| Compound | Space group | Functional | Atomic volume [Å³ per atom] | experiment |
|---|---|---|---|---|
| Sn₁₂Rh₄La | No. 204 | LDA | 23.2 | - |
| HgCs₄F₄ | No. 139 | r2SCAN+rVV10 | 28.2 | - |
| In₂BaP₂ | No. 11 | r2SCAN+rVV10 | 27.2 | volume = 26.92 Å³/atom (90 K, diffraction) |
| AgCrSe2 | R-3m | r2SCAN+rVV10 | 19.6 | AgCrSe2 (R3m): volume = 20.74 Å³/atom (300 K, diffraction) |
| RuMnLiBr₆ | No. 5 | r2SCAN+U+rVV10 | 25.4 | - |
| Al₄LuGd | No. 216 | r²SCAN | 19.8 | - |
| Zr₂PTe₂ | No. 166 | r²SCAN | 26.1 | - |
| antimony trisulfide (Sb₂S₃) | No. 166 | r2SCAN+rVV10 | 24.4 | Sb2S3 (Pnma): volume = 24.38 Å³/atom (293 K, diffraction) |
| In₂Pt₄OsHf₃ | No. 123 | r²SCAN | 18.1 | - |
| Ga₃CoYGe | No. 107 | r²SCAN | 17.2 | - |
| CoReSi | No. 40 | r²SCAN | 11.6 | - |
| LiTaSiO5 | C2/c | r²SCAN | 11.9 | LiTaSiO5 (P21/c): volume = 11.91 Å³/atom (diffraction) |
| VKTe₂ | No. 164 | r2SCAN+rVV10 | 29.2 | - |
| Ti₅Hg₂O₁₂ | No. 5 | PBE | 56.7 | - |
| NH₄H₂PO₂ | No. 67 | PBE | 9.9 | volume = 8.51 Å³/atom (diffraction) |
| Cs3BP2 | Immm | PBE | 39.1 | Cs3BP2 (C2/c): volume = 36.78 Å³/atom (diffraction) |
| C₃O₃N₃Br₃ | No. 8 | r2SCAN+D4 | 17.1 | - |
| BiBa₂Te | No. 141 | r2SCAN+rVV10 | 47.3 | - |
| HfTiMo | P4122 | PBE | 18.4 | - |
| strontium cerate (SrCeO₃) | No. 62 | PBE | 16.2 | - |
| RbMgAs | P4/nmm | PBE | 29.5 | - |
| Fe6GeSi | P4/mmm | r²SCAN | 11.6 | - |
| ReTiSr₂O₆ | No. 123 | r2SCAN+U | 12.2 | - |
| NiLaGe | No. 109 | r²SCAN | 21.1 | - |
| YB4 | P4/mbm | PBE | 10.2 | volume = 10.16 Å³/atom (diffraction) |
| In₅NaSe₄S₄ | No. 216 | r2SCAN+rVV10 | 24.8 | - |
| NiCu₃S₄ | No. 121 | PBEsol | 16.5 | - |
| Sc5Rh | Cmcm | PBE | 22.4 | - |
| VCa₄O₅ | No. 166 | r2SCAN+U+rVV10 | 12.7 | - |
| FeSbO₃ | No. 54 | r2SCAN+rVV10 | 13.6 | - |
| SnCa₂P₂Cl₂ | No. 166 | PBE | 26.6 | - |
| K3Sc4S8 | R-3m | r²SCAN | 24.2 | - |